## WLi₂Se₄ (I-42m)
r²SCAN results
average volume per atom: 28.3 Å^3/atom

## NiZr₂P₂ (P6₃/mmc)
r²SCAN results
average volume per atom: 16.1 Å^3/atom

## tetragonal Rb₂TeI₆
PBE results
average volume per atom: 46.9 Å^3/atom

## ZnCuNaTe₂ (P3m1)
r²SCAN results
average volume per atom: 25.8 Å^3/atom

## Ni₅CeGe₃ (Cmcm)
r²SCAN results
average volume per atom: 14.7 Å^3/atom

## SrPbP2Se6 (P-1)
r2SCAN+rVV10 results
average volume per atom: 26.4 Å^3/atom

## Be₂ReO₃C₃N₃ (R3)
r²SCAN results
average volume per atom: 11.1 Å^3/atom

## Mn₄NaP₃ (P4/mmm)
r²SCAN results
average volume per atom: 18.5 Å^3/atom

## PdO₂ (Pbcn)
PBE results
average volume per atom: 10.8 Å^3/atom

## Cu3Au-type PtNi₃
r²SCAN results
average volume per atom: 11.9 Å^3/atom

## Lu₂O₆ (P6₃/mmc)
r²SCAN results
average volume per atom: 22.9 Å^3/atom

## LiI (Pnma)
PBE results
average volume per atom: 35.0 Å^3/atom
measured: LiI (Fm-3m): volume = 27.00 Å³/atom (diffraction)

## RhCuSe₂ (P-3m1)
r2SCAN+rVV10 results
average volume per atom: 16.9 Å^3/atom

## Ba2BiCuSe4 (Cmc21)
r2SCAN+rVV10 results
average volume per atom: 29.1 Å^3/atom

## PbNb2S3 (P-6m2)
PBE results
average volume per atom: 20.1 Å^3/atom

## GaI (Pnma)
r2SCAN+rVV10 results
average volume per atom: 31.4 Å^3/atom

## NbNa₃Te₄ (P-43m)
PBE results
average volume per atom: 55.2 Å^3/atom

## CaNa₂SiO₄ (I-4)
r²SCAN results
average volume per atom: 14.2 Å^3/atom
measured: CaNa2SiO4 (P213): volume = 13.08 Å³/atom (diffraction)

## K3Mo2O7Br (P63/mmc)
r2SCAN+rVV10 results
average volume per atom: 18.1 Å^3/atom

## Na2AuAs (Cmcm)
r²SCAN results
average volume per atom: 22.4 Å^3/atom

## Hf(SeO3)2 (P21/c)
r2SCAN+rVV10 results
average volume per atom: 15.5 Å^3/atom

## Cs3FeS3 (P63/m)
r²SCAN results
average volume per atom: 42.0 Å^3/atom

## CsSbSe₂ (P2₁/c)
r2SCAN+rVV10 results
average volume per atom: 35.2 Å^3/atom
measured: volume = 35.65 Å³/atom (diffraction)

## MnCuCl₄ (P2₁/c)
r2SCAN+rVV10 results
average volume per atom: 20.9 Å^3/atom